Simulation summary

Crystal	Space group	System	experiment	Theory	Remark	Result
cubic NiAsSe	#198	-	a = 5.845 Å; NiAsSe (jolliffeite, Pa-3): density = 7.1 g/cm³	PBE	-	a-axis lattice constant 5.879 Å; mass density 6.950 g/cm³; mean nearest-neighbour distance 2.436 Å; separation of the closest pair of atoms 2.423 Å
ScGeBiTe4	R3m	sheet, 1 layer	-	rev-vdW-DF2	-	mean nearest-neighbour distance 2.963 Å; out-of-plane distance between the outermost atoms 10.72 Å; a-axis lattice constant 4.248 Å
BaClBr	P4/nmm	-	BaClBr (Pnma): density = 4.5 g/cm³ (Eu-doped)	PBE	-	a-axis lattice constant 4.930 Å; cell length c 8.218 Å; mass density 4.202 g/cm³; mean nearest-neighbour distance 3.182 Å; separation of the closest pair of atoms 3.121 Å
(11-20)-oriented hexagonal KMo2AgC2 surface	#187	d_slab = 4.7 Å	-	PBEsol	-	workfunction 3.22 eV
FeB-type TiSi	#62	-	-	r2SCAN	-	mean atomic volume 14.7 Å3/atom
trigonal Ti2SSe3	#156	tungsten incorporated on the titanium sublattice (W_{Ti}) (next to 6 Se), 1/8 substitution	-	PBE	doubtful: it includes the strain energy of another functional's geometry	substitution energy 2.26 eV
orthorhombic Ti2CN	#47	zirconium incorporated on the titanium sublattice (Zr_{Ti}) (next to 6 N), x_Zr = 16.7%	-	rSCAN	-	density of electronic states g(E) within roughly 0.4 eV on either side of the Fermi level 0.289 states/eV per atom
RuNi	R-3m	Pt substituting for Ni, 1 in 16	-	PBE	-	a-axis lattice constant 2.625 Å; cell length c 12.71 Å; average nearest-neighbor distance at the 12-coordinate dopant site 2.655 Å; ΔV_atom/V_atom 1.138 %
(11-20)-oriented rhombohedral Ga2PAs surface	#160	d_slab = 9.7 Å	-	PBE	-	electron affinity (EA) 4.13 eV
monoclinic AlGa3O6	#8	-	-	revPBE+D3	-	formation energy -2.11 eV per atom
GaAl2BSb4	P3m1	-	-	PBE	-	density of electronic states g(E) within roughly 0.4 eV on either side of the Fermi level 0.070 states/eV per atom
(0001)-oriented hexagonal Li3Bi surface	#194	d_slab = 16.9 Å	Li3Bi (Fm-3m): ionisation energy = 3.6 eV (photoemissive threshold)	PBE+D3(BJ)	-	E_vac − E_VBM 2.91 eV
C14 Mg2Y	-	-	-	MS2	-	density of electronic states g(E) within roughly 0.4 eV on either side of the Fermi level 1.022 states/eV per atom
(001)-oriented rutile-type RuO2 surface	-	d_slab = 6.2 Å	-	vdW-DF-C09	doubtful: it includes the strain energy of another functional's geometry	surface energy 2.29 J m⁻²
orthorhombic Fe2Ni	#71	zinc incorporated on the nickel sublattice (Zn_{Ni}), 1/9 substitution	-	PBEsol	-	substitution energy 0.11 eV
(110)-oriented bcc Mo surface	-	d_slab = 15.7 Å	Mo (Im-3m): mean surface energy = 2.6 J/m²	CHGNet 0.3.0 (machine-learned potential)	-	surface energy 1.93 J m⁻²